Simulation summary

In experiments on Ca3WO6 (P21/c) at ambient pressure, the volume is 12.91 Å³/atom (diffraction). Calculations on double perovskite Ca3WO6 (3 GPa) with PET-MAD-S 1.6 (machine-learned potential) yield a volume per atom of 12.5 Å^3/atom.
With r2SCAN meta-GGA, we obtain for CrFePt6 (P4/mmm) (-0.8% biaxial strain in the (110) plane) a calculated bandgap of 0.00 eV.
Calculations on Ba6SnO8 (Fm-3m) (ε_biax = +1.5% in the (001) plane) with r2SCAN meta-GGA yield a calculated smallest direct gap of 1.797 eV.
Calculations on Ti4Co3IrBi4 (P-43m) with RS-DDH yield a calculated bandgap of 0.77 eV.
With HISS, we obtain for Ta5W4Co (P4/mmm) a density of states within about 0.2 eV of the Fermi energy of 0.524 states/eV per atom.
Calculations on C18H14O2Se2 (P-1) with r2SCAN+D3(BJ) yield a lattice parameter along the a axis of 3.859 Å, a length of lattice vector b of 10.03 Å, a c lattice constant of 10.79 Å, a calculated density of 1.825 g/cc, a mean nearest-neighbour distance of 1.174 Å and a shortest Se–neighbor distance in the first coordination shell of 1.870 Å.
Calculations on CsLaGe2O6 (P4/mmm) with HSEsol yield a calculated smallest direct gap of 1.049 eV.
With TM, we obtain for GaBP2 (P3m1) (remark: doubtful: the gap is so narrow that the bands may be crossed or inverted) a calculated smallest direct gap of 0.559 eV.
Calculations on ZrSeS (P-4m2) (+0.5% uniaxial strain parallel to [100]) with r2SCAN meta-GGA yield an energy difference ΔE with respect to the unstrained lattice of 0.116 meV/atom and a uniaxial normal stress (compression negative) of 0.346 GPa.
Measurements on MgGeP2 (sphalerite, F-43m) find a band gap of 2.0 eV. With HSE06 hybrid DFT, we obtain for MgGeP2 (I-42d) a calculated smallest direct gap of 2.125 eV.
With WC, we obtain for NaCuPS4 (I-4) (in the unit cell of AgCuPS4) (remark: doubtful: a control may not isolate what it is meant to, or may not be quite as described) a density of states within about 0.2 eV of the Fermi energy of 0.934 states/eV per atom.
With DFT (PBEsol), we obtain for In4Ga2Sb3As3 (P-4m2) (remark: without LO-TO splitting) an ω_max(Γ) of 230 1/cm.
With PET-OMat-S (machine-learned potential), we obtain for Sc2YAlN4 (P4mm) (remark: without LO-TO splitting) an ω_max(Γ) of 743 1/cm.
Calculations on CsBe4As3 (P4/mmm) with SevenNet-0 (machine-learned potential) (remark: without LO-TO splitting) yield an ω_max(Γ) of 471 1/cm.
Calculations on MgCuO2 (I4mm) with vdW-DF3-opt2 yield a density of states within about 0.2 eV of the Fermi energy of 0.189 states/eV per atom, a mean magnitude of the group velocity on the Fermi surface of 6.337 10⁵ m/s, a second-order elastic constant C11 of 268.9 GPa, a second-order elastic constant C12 of 72.49 GPa, a second-order elastic constant C13 of 2.90 GPa and a second-order elastic constant C33 of 25.57 GPa.
With SevenNet-l3i5 (machine-learned potential), we obtain for V5Mn4Cu (P4/mmm) a volume per atom of 12.0 Å^3/atom.
Calculations on TlInB2O6 (R-3) (ε_biax = -2% in the (11-20) plane) with DFT (PBEsol) yield a volume per atom of 10.7 Å^3/atom.
Calculations on WMn2In (P4/mmm) with rSCAN yield a density of states within about 0.2 eV of the Fermi energy of 0.601 states/eV per atom, a mean magnitude of the group velocity on the Fermi surface of 3.192 10⁵ m/s, a degree of spin polarisation around EF of 30.10 % and a largest local spin magnetic moment μ_spin of 3.372 Bohr magnetons.
Calculations on ordered CoS0.25Te0.75 (P4mm) with r2SCAN+rVV10 yield a density of states within about 0.2 eV of the Fermi energy of 1.008 states/eV per atom.
With PBEsol+D3(BJ), we obtain for C12H4N2O2 (P-1) (remark: doubtful: it includes the strain energy of another functional's geometry) a heat of formation of 0.14 eV atom⁻¹.
Calculations on GaAl4P4As (R3m) with DFT-LDA yield a hole effective mass mh* harmonically averaged over directions of 0.324 mₑ.
Calculations on C32H22CuN8O4S4 (P1) (at 4 GPa) with rVV10 yield a net magnetic moment μ of 0.01 Bohr magnetons per atom.
Calculations on CoAu2CuSn4 (P3m1) with PET-OMat-S (machine-learned potential) yield a heat of formation of -0.11 eV atom⁻¹.
Experimentally, LuNi2Al3 (P6/mmm) has a = 9, c = 4.032 Å (HoNi2.6Ga2.4 type). With DFT (PBE), we obtain for LuNi2Al3 (P6/mmm) a lattice parameter along the a axis of 8.921 Å and a c lattice constant of 4.052 Å.